Calculated properties

r2SCAN meta-GGA run on AgPd3O4 in No. 223 finished: maximum local magnetic moment = 0.17 μB, μ_0M = 0.05 T, magnitude of the spin polarization at the Fermi level = 36 %, FM stabilisation energy against the most favourable competing order = 8 meV per magnetic atom
r2SCAN meta-GGA run on Pr15TmI16O80 in No. 5 (remark: 4f moments left out) finished: net magnetization = 0.00 μB/atom
r2SCAN+rVV10 run on cesium dichloroiodide in No. 166 finished: formation energy from the elements = -1.38 eV per atom; vs lab value: formation enthalpy = -511 kJ/mol (powder, reaction calorimetry with aqueous silver nitrate)
r2SCAN+rVV10 run on ScSn3 in Pm-3m, no spin finished: crystal density = 6.96 g cm⁻³, cohesive energy = 3.92 eV per atom, density of states at the Fermi energy = 0.612 per eV per atom
r2SCAN meta-GGA run on zinc-blende CdTe in F-43m finished: net magnetization = 0.00 μB/atom
r2SCAN meta-GGA run on Zr7Ta8CuC16 in No. 2 finished: net magnetization = 0.00 μB/atom
r2SCAN meta-GGA run on Al2SiTe in C2/m finished: elastic shear modulus = 17 GPa, Young's modulus (Y) = 42 GPa
HSE06 hybrid DFT run on TiGeO4 in Cmmm finished: theoretical min. direct gap = 2.97 eV, crystal density = 5.20 g cm⁻³, ΔE vs. competing phases = 24 meV atom⁻¹
r2SCAN+rVV10 run on La2Ni2In in No. 127 finished: elastic shear modulus = 29 GPa, Young's modulus (Y) = 75 GPa
HSE06 with spin-orbit coupling where it matters, at 300 K run on thallium bismuth sulfide in No. 166 finished: HSE06 density-of-states hole mass m_dh = 0.20 m_e
HSE06 hybrid DFT run on GeSb2Se4 in No. 166 finished: theoretical band gap = 0.46 eV
r2SCAN meta-GGA run on SrMg in No. 221, non-spin-polarized finished: formation energy from the elements = -0.05 eV per atom